First-principles data

[BEEF-vdW] TeSO4 (space group Ima2), (100) surface, 9.9 Å film (remark: doubtful: it includes the strain energy of another functional's geometry): specific surface energy = 0.4 J/m²
[r2SCAN+SOC] tetragonal TiNb (110) (space group I4/mmm), 4.9 Å film: specific surface energy = 2.0 J/m²
[HSE] TiRhSi, film, in (100) orientation,, about 12 Å thick, with Nb for the outermost Ti: computed electronic band gap = 0.0 eV
[GGA-PBEsol] Ag2CdSiSe2Te2 (space group Fmm2), (110) surface, 12.1 Å film (remark: doubtful: the cells may differ in a second way, such as a distortion that only some of them made, so their differences needn't come from the stated change): ionization potential (IP) = 5.5 eV
[r2SCAN+D3(BJ)] rhombohedral In3Se4 (space group R-3m), nanosheet, 2 layers: average DOS within approximately ±0.2 eV of the Fermi level = 0.161 states/eV per atom
[HSEsol] FrLi2As, (010) film, about 14 Å thick (on the ordered crystal's own axes), with Na for the outermost Li: EA = 1.5 eV
[r2SCAN+rVV10] Co2CuSi2 (space group P4/mbm), Fe substituting for Co, 1 in 12: energy of substitution = 0.6 eV
[OFR2] tetragonal ScHfAu4 (space group P4/mmm) (remark: doubtful: it includes the strain energy of another functional's geometry): formation energy from the elements = -0.7 eV/atom
[HSE] A15 V3Ir (space group Pm-3n), Pt_Ir, 25% Pt: average DOS within approximately ±0.4 eV of the Fermi level = 0.571 states/eV per atom
[rMS-RPBEl] monoclinic Sn2TiS4TeSe (space group Cm): average DOS within approximately ±0.4 eV of the Fermi level = 0.176 states/eV per atom
[optB88-vdW] tetragonal CaPdAl6 (space group P4/mmm): average DOS within approximately ±0.4 eV of the Fermi level = 0.288 states/eV per atom
[r2SCAN+D3(BJ)-ATM] hexagonal Zr2Se (space group P6_3/mmc), Te_Se, 1 in 8: average DOS within approximately ±0.4 eV of the Fermi level = 0.545 states/eV per atom
[r2SCAN+D3(BJ)] TiNb2Ga4 (space group I4/mmm), Hf substituting for Ti, 1 in 4: average DOS within approximately ±0.4 eV of the Fermi level = 0.349 states/eV per atom
[r²SCAN] TaRu3Al2 (space group P4/mmm), (110) surface, 6.5 Å film: avg. NN distance rNN = 2.587 Å, vertical distance between the film's topmost and bottommost nuclei = 4.383 Å, minimum interatomic distance = 2.528 Å
[r²SCAN] rhombohedral Co5Pt2Pd (space group R3m), Ni_Pt (site 1 of 2), 25% Ni: a-axis length = 2.622 Å, lattice constant c = 49.98 Å, mean dopant-site bond length (CN = 12) = 2.552 Å, volume change per atom = -2.495 %
[r2SCAN+rVV10] LiTi3O6 (space group R3), neutral Ti-on-Li antisite, 40-atom cell: average DOS within approximately ±0.4 eV of the Fermi level = 0.407 states/eV per atom, spin polarization P close to the Fermi level = 9.07 %, net spin magnetization integrated over the cell = 1.22 μB, maximum spin magnetic moment on a single atom = 0.368 μB
[DFT-LDA] Rh4Al (space group I4/m): average DOS within approximately ±0.4 eV of the Fermi level = 0.977 states/eV per atom
[HSE06+D3] monoclinic ordered GaTe0.25S0.75 (space group Cm): computed lowest direct band-gap energy E_dir = 2.116 eV
[HSE12s] NbAu2 (space group Cmmm): volume per atom = 17 Å3/atom [experiment: NbAu2 (P6/mmm): volume = 16.69 Å³/atom (diffraction)]
[DFT-LDA] trigonal V2CS2 (space group P-3m1), nanosheet, 2 layers: average DOS within approximately ±0.2 eV of the Fermi level = 0.337 states/eV per atom
[GGA-PBEsol] orthorhombic Nb5VCoRh (space group Pmm2): average DOS within approximately ±0.4 eV of the Fermi level = 1.017 states/eV per atom, Hill shear modulus = 91.04 GPa, Hill Young's modulus EH = 239.2 GPa, highest Gamma-point phonon wavenumber of the calculated cell = 309.2 cm⁻¹, Nb6CoRh–V6CoRh mixing energy (Pm-3 endmembers as reference) = 29.09 meV atom⁻¹, ν_VRH = 0.314
[r²SCAN] Ru2Co3NiAl6 (space group Pmmm), neutral Ni-on-Ru antisite, 24-atom cell: average outward breathing displacement of the defect's nearest neighbours = -0.003 Å, largest host-atom relaxation distance = 0.039 Å
[HSE] monoclinic Cs3Tl2GaO6 (space group C2/m): formation energy from the elements = -1.0 eV/atom
[HISS] tetragonal AgSnBi (100) (space group I4mm), 5.0 Å film: computed electronic band gap = 0.0 eV